First-principles data

NiAgF$_2$(11-20) surface (R-3m), 8.7 Å thin film
functional: PBEsol
surface energy: 0.6 J/m²

Ruddlesden-Popper distrontium titanate
functional: PBEsol
volume: 13 Å³ per atom
experimental value: volume = 13.58 Å³/atom (diffraction)

In$_7$FeP$_8$ (P-4m2), dopants far apart
functional: r²SCAN+rVV10
remark: doubtful: the cells may be in different spin or electronic states, so their differences needn't come from the stated change
interaction energy of the pair (negative for attraction): 0.052 eV

La$_3$PtTe$_2$, (100)-oriented film, ~9 Å thick, indexed on the ordered crystal's axes
functional: r2SCAN
work function: 3.0 eV

rock-salt CdS (Fm-3m), Sb substituting for Cd, 25% Sb
functional: r2SCAN
remark: doubtful
net spin moment of the cell: 0.352 μB
largest spin moment on one atom: 0.098 μB

LiSrBi (P4/nmm)
functional: AM05
shear modulus (Hill average): 22.12 GPa
Young's modulus (Hill average): 53.34 GPa
elastic constant C11: 67.86 GPa
elastic constant C12: 11.57 GPa
elastic constant C13: 19.20 GPa
elastic constant C33: 40.63 GPa

ordered TlOCl$_{0.5}$Br$_{0.5}$ (Pmm2)
functional: MS1
calculated band gap: 1.0 eV

A15 Mo3Sn (Pm-3n), Y substituting for Sn, 1 in 8
functional: HSE06
density of states within about 0.4 eV of the Fermi level: 0.458 states/eV per atom

TiNb$_2$Cu (P4mm)
functional: PET-MAD-S 1.6 (machine-learned potential)
shear modulus (Hill average): 39.92 GPa
Young's modulus (Hill average): 108.9 GPa
elastic constant C11: 177.8 GPa
elastic constant C12: 139.6 GPa
elastic constant C13: 94.50 GPa
elastic constant C33: 186.7 GPa

scrutinyite (plumbic oxide), $\mathrm{Pt_{Pb}}$, substitution level 1/8
functional: r²SCAN+rVV10
substitution energy: 1.3 eV

BaAgF$_5$(001) surface (P-1), 7.6 Å thin film
functional: AM05
ionization potential: 8.2 eV

MgPt$_3$Ga$_3$(10-11) surface (R-3), 11.0 Å thin film
functional: r²SCAN+SOC
density of states within about 0.2 eV of the Fermi level: 0.297 states/eV per atom